PET-OMat-S (machine-learned potential) gives Au₂Ni₃Sn₂ (space group C2/m) a lowest q = 0 optical phonon frequency ν_opt (minus sign if imaginary) of 49.77 cm-1.
r2SCAN gives Cr2MoO6 (space group Aea2) a magnetization M of 0.67 μB/atom.
PBEsol gives SbSe (space group P6₃/mmc) a mean atomic volume of 24.4 Å3/atom.
GW (G₀W₀@PBE) gives Mg₂Cl₃Br (space group P3m1) a calculated band gap of 7.19 eV.
PBE predicts that LuBa2Cu3O6 (space group P4/mmm) (+2.4% uniaxial strain along [001]) has an E(ε) − E(0) of 2.189 meV per atom and a uniaxial stress (tension positive) of 2.156 GPa.
EAM (force field) gives Co5Ag6Cu (space group P3m1) a C44 of 39.42 GPa, a Hill-averaged Poisson ratio of 0.352, a longitudinal sound velocity vl (polycrystalline) of 4.532 km s⁻¹, a transverse wave speed cT in a polycrystalline solid of 2.167 km s⁻¹ and a Debye temperature from elastic constants of 298.4 K.
LDA predicts that WMoTe₄ (space group P3̄m1) has a me* of 0.49 mₑ.
LDA gives Fe (space group I4/mmm) (remark: doubtful) a magnetization M of 0.00 μB/atom. When Fe (bct, I4/mmm) is measured, the saturation moment per atom is 2.2 μB (40 K, 0.8 nm film on MgO(001), Au capped, polarised neutron reflection).
PET-OMAD-S (machine-learned potential) predicts that YCu₄Al₈ (space group I4/mmm) (+3% [110] uniaxial strain, lateral dimensions fixed) has an E(ε) − E(0) of 6.616 meV per atom and a uniaxial stress (tension positive) of 4.508 GPa.
AM05 gives PtNi₃Al₄ (space group R3) (+1% [0001] uniaxial strain, lateral dimensions fixed) a mean density of states in a window of roughly ±0.2 eV centred on EF of 0.260 states/eV per atom.
LDA gives B₂NP (space group Cmm2) a calculated band gap of 0.47 eV.
PBEsol gives MgZn3S4 (space group Pm) (-2.4% uniaxial strain along [010]) a first-shell S bond distance (max.) of 2.438 Å and a strain averaged over the two transverse directions of 0.723 %.
vdW-DF predicts that NbP₂ (space group I4/mmm) (keeping the NbAs₂ lattice) has a mean density of states in a window of roughly ±0.2 eV centred on EF of 0.631 states/eV per atom and an average Fermi velocity of 6.255 10⁵ m/s.
PBE gives rock-salt SnS (space group Fm-3m) a mean atomic volume of 25.4 Å3/atom. When it is measured, the volume is 24.39 Å³/atom (diffraction).
PBE predicts that Li2F (space group P-3m1) (-1.6% uniaxial strain along [11-20]) (remark: doubtful) has a mean density of states in a window of roughly ±0.2 eV centred on EF of 0.135 states/eV per atom.
PBEsol predicts that HfTaW2Mo2 (space group Imm2) has a ρ_calc of 14.72 g/cm³, a mean NN distance of 2.778 Å, a lattice parameter along the a axis of 5.242 Å, a lattice parameter b of 5.303 Å, a lattice parameter c of 7.459 Å and an average nearest-neighbor distance at the 16-coordinate Ta site of 3.126 Å.
LDA predicts that MoN (space group P6₃/mmc) (+1.6% biaxial strain parallel to (101̄0)) has a mean density of states in a window of roughly ±0.2 eV centred on EF of 0.422 states/eV per atom.
PBE+D3(BJ) predicts that 1T-TiSe₂ (+1.5% biaxial strain in (0001), no Poisson relaxation) (remark: without LO-TO splitting) has a highest phonon wavenumber at q = 0 (without LO–TO splitting) of 301 cm-1.
r2SCAN predicts that CdZn₂Se₃ (space group P3m1) (P3m1 atomic arrangement with 33% mixed pairs) has a lattice parameter along the a axis of 4.097 Å, a lattice parameter c of 20.39 Å, a ρ_calc of 5.381 g/cm³ and a mean NN distance of 2.484 Å.
CHGNet 0.3.0 (machine-learned potential) predicts that NbC (space group P63/mmc) has a mean atomic volume of 11.5 Å3/atom. Experiment gives NbC (Fm-3m) a volume of 11.16 Å³/atom (diffraction).
PET-MAD-S 1.6 (machine-learned potential) gives Ti5Ga4 (space group P63/mcm) (-0.8% biaxial strain in the (0001) plane) an E(ε) − E(0) of 1.678 meV per atom and an average in-plane normal stress (+ tensile, − compressive) of -2.231 GPa.
vdW-DF-cx gives an isolated sheet of WMoS₄ (uniaxial strain of -2% in the sheet plane, transverse to the shortest primitive vector) an ionization potential (IP) of 5.93 eV.
PBEsol gives orthorhombic Ca₂Si (space group Pnma) (-3% uniaxial strain parallel to [010]) a lowest q = 0 optical phonon frequency ν_opt (minus sign if imaginary) of 93.17 cm-1.
PBEsol gives Sn₄Ge₃C (space group Pm) a heat of formation of 0.40 eV per atom.
PBE+U gives Cd₂FeNiO₅ (space group Ima2) a largest on-site spin moment of 4.220 Bohr magnetons.
r2SCAN gives TaMo₇ (space group C2/m) (P = 8 GPa) a lattice parameter along the a axis of 5.450 Å, a lattice parameter b of 8.882 Å, a lattice parameter c of 5.435 Å, a ρ_calc of 11.42 g/cm³, a mean NN distance of 2.707 Å and a minimum first-shell coordination distance d_min of Ta of 2.718 Å.
SevenNet-0 (machine-learned potential) predicts that YScGa2O6 (space group P21/c) (-2% biaxial strain in the (001) plane) has an E(ε) − E(0) of 7.116 meV per atom and an average in-plane normal stress (+ tensile, − compressive) of -4.609 GPa.
PBEsol predicts that Co3Au3Sn2 (space group Amm2) has a lattice parameter b of 5.650 Å, a ρ_calc of 12.93 g/cm³ and a mean NN distance of 2.598 Å.
GFN1-xTB (tight binding) predicts that WMo₂S₄Se₂ (space group Cm) (+0.75% uniaxial strain parallel to [010]) has a mh* (harmonic average over directions) of 1.226 mₑ.
PBEsol gives La₅ScO₉ (space group Cm) a me* of 1.86 mₑ.
PBEsol predicts that an isolated sheet of Sn₂PtSSe₅ (+3% in-plane biaxial strain) (remark: doubtful) has an EA of 4.83 eV.
PBE predicts that LaAgO3 (space group Pm-3m) has a mean density of states in a window of roughly ±0.2 eV centred on EF of 0.182 states/eV per atom.